CsMnZr6I14 (Cmce): theory against experiment

### Volume
| source | value | notes |
|---|---|---|
| expt. | 34.61 Å³/atom | diffraction |
| r2SCAN+rVV10 | 34.84 Å³/atom | calculated |